Computed values

r²SCAN gives BaGe8Mn4O4S24Sr7 (space group Cm) a calculated band gap of 2.38 eV. DD-r2SCANH with spin-orbit coupling gives ilmenite-type ZnSnO3 (space group R-3) a calculated band gap of 4.42 eV. Experiment gives it an optical gap of 3.7 eV (at an unstated temperature, by optical absorption). GW (G0W0 from r2SCAN) predicts that O4SnZr (space group P2/c) (start: r²SCAN) has a calculated band gap of 5.71 eV. DD-r2SCANH with spin-orbit coupling gives wurtzite-stannite copper magnesium tin sulfide a calculated band gap of 1.57 eV. In experiments on Cu2MgSnS4 (I-42m), the band gap is 1.6 eV. HSE06 gives perovskite lanthanum indium oxide a calculated band gap of 4.39 eV. HSE06 predicts that FeMg18O27Zn8 (space group C2/m) has a calculated band gap of 2.78 eV. HSE06 gives tetradymite (Bi2Te2S) (space group R-3m) a calculated band gap of 0.80 eV. In experiments on Bi2Te2S (R-3m), the band gap is 0.22 eV (polycrystal, from the Seebeck coefficient against temperature). r²SCAN gives CuNi7S16 (space group R-3) a calculated band gap of 0.00 eV. r2SCAN+rVV10 predicts that wurtzite magnesium telluride has a calculated band gap of 3.12 eV. When it is measured, the band gap is 3.49 eV (β, wurtzite, direct). r2SCAN+rVV10 predicts that LiSbO3 (space group R3c) (no spin) has a calculated band gap of 2.84 eV. B3LYP predicts that cubic perovskite lead(II) zirconate has a calculated band gap of 3.93 eV. GW (G0W0 from HSE06) predicts that zinc-blende CdS (space group F-43m) (start: HSE06) has a calculated band gap of 2.66 eV. Measurements on it find a band gap of 2.4 eV (zincblende, 300 K, direct). GW (G0W0 from r2SCAN) gives zinc-blende gallium monophosphide (start: r²SCAN) a calculated band gap of 2.42 eV. Experimentally, it has a band gap of 2.25 eV (p-type). DD-r2SCANH with spin-orbit coupling predicts that CdO3Zn2 (space group Cc) has a calculated band gap of 2.05 eV. HSE06 gives CaGeO3 perovskite (space group Pnma) a calculated band gap of 3.91 eV. evGW0 gives Ga4AsP3 (space group P-43m) a calculated band gap of 2.15 eV. Experimentally, GaP0.75As0.25 (alloy, F-43m) has a band gap of 2.12 eV (300 K, indirect, single-crystal epitaxial film, optical measurement). HSE06+D3 gives S6TiZr (space group Pm) a calculated band gap of 1.45 eV. HSE06 gives La5O12Pt2 (space group C2/m) a calculated band gap of 0.49 eV. HSE06 gives Zn3SeS2 (space group Cc) a calculated band gap of 2.90 eV. r2SCANh gives rock-salt magnesium selenide a calculated band gap of 3.00 eV. Measurements on MgSe (zinc blende, F-43m) find a band gap of 4.05 eV (300 K). G0W0 with spin-orbit coupling gives AsBiCd2O6 (space group Cmc2_1) a calculated band gap of 4.21 eV. HSE06+D3 gives Al5Dy3O12 garnet (remark: 4f levels left out) a calculated band gap of 6.26 eV. r²SCAN predicts that Ba8Nb19O36Zr (space group P4/mmm) has a calculated band gap of 0.00 eV. HSE06 predicts that Cd2Ge2P3Sb (space group C2) has a calculated band gap of 1.08 eV.